In experiments on VC (Fm-3m), the volume is 9.14 Å³/atom (diffraction). With PET-OMat-S (machine-learned potential), we obtain for VC (vanadium carbide) in Cmcm a cell volume per atom of 8 A^3/atom.
Calculations on SrMg3SnN4 in Cm (+1.5% biaxial strain in the (001) plane) with r2SCAN yield a strain energy per atom of 3.173 meV/atom and a direction-averaged in-plane stress σip (positive for tension) of 2.312 GPa.
With HSE06, we obtain for Ca2CuAuN in P4/mmm (remark: without LO-TO splitting) an ω_max(Γ) of 602 1/cm.
In experiments on Si0.5Ge0.5 (diamond-type random alloy, Fd-3m), the highest zone-centre phonon is 490 cm⁻¹ (film, 300 K, Raman scattering). Calculations on ordered Si0.5Ge0.5 in P3m1 (+4.5% biaxial strain in the (0001) plane) with r2SCAN (remark: without LO-TO splitting) yield an ω_max(Γ) of 397 1/cm.
With Stillinger-Weber (force field), we obtain for CdZn3Hg2S5Se in Cm (+1.2% biaxial strain in the (001) plane) (remark: without LO-TO splitting) an ω_max(Γ) of 442 1/cm.
With r²SCAN+SOC, we obtain for ReRh2 in Cmcm (at 2.5 GPa) a cell volume per atom of 14 A^3/atom.
With HSE06, we obtain for CaScB4 in P6/mmm a density of states within about 0.2 eV of the Fermi energy of 0.142 states/eV per atom, a shear modulus (VRH average) of 157.6 GPa, a modulus of elasticity (Hill average) of 355.3 GPa, an elastic stiffness c11 of 420.7 GPa, an elastic stiffness c12 of 45.11 GPa and an elastic stiffness c13 of 39.54 GPa.
Calculations on WAs2 (tungsten diarsenide) in C2/m (+2.4% biaxial strain in the (010) plane, other dimensions held) with PBEsol (remark: without LO-TO splitting) yield an ω_max(Γ) of 262 1/cm.
With r2SCAN, we obtain for BaMgAsH in P4/nmm a shear modulus (VRH average) of 27.32 GPa, a modulus of elasticity (Hill average) of 66.62 GPa, an elastic stiffness c11 of 96.55 GPa, an elastic stiffness c12 of 12.61 GPa and an elastic stiffness c13 of 26.31 GPa.
With G0W0+BSE, we obtain for BeC2 in P42/mnm a refractive index at λ = 589 nm from the Bethe–Salpeter equation of 2.559.
With SevenNet-0 (machine-learned potential), we obtain for TlLaHgBr6 in P312 (at 1 GPa) a cell volume per atom of 37 A^3/atom.
Calculations on Sc6SnSiO2 in Fm-3m with HSE06 yield a density of states within about 0.4 eV of the Fermi energy of 0.757 states/eV per atom, a highest phonon frequency at q = 0 for the cell used in the calculation of 477.0 1/cm and a ΔE_mix vs. Pm-3m Sc3SnO and Pm-3m Sc3SiO of 12.51 meV/atom.
With PET-OMat-S (machine-learned potential), we obtain for InAlTe2 in I4/mcm a cell volume per atom of 32 A^3/atom.
Calculations on SrAl2GaGe in Imm2 with PBEsol yield a density of states within about 0.2 eV of the Fermi energy of 0.356 states/eV per atom, a shear modulus (VRH average) of 27.35 GPa, a modulus of elasticity (Hill average) of 70.80 GPa, a directionally averaged bare plasma frequency of 4.921 eV, a direction-averaged resistivity scaling figure of merit (ρ0λ) of 17.04 10⁻¹⁶ Ω m² and a ν_VRH of 0.294.
With optPBE-vdW, we obtain for ScLaYAg in P4mm a cell volume per atom of 27 A^3/atom.
Calculations on WRh5 in P-62m with HISS yield a density of states within about 0.2 eV of the Fermi energy of 0.623 states/eV per atom.